DFT results

crystal; space group; expt.; theory; highest spin magnetic moment among all atomic sites [μ_B]
MgMnMo2N4; P-3m1, #164; -; DFT-HSE06; 3.764
CsCoCl3; P63/mmc; ordered moment 3.11 μB (for Co, extrapolated to 0 K, by neutron diffraction, on a single crystal); optB88-vdW; 2.464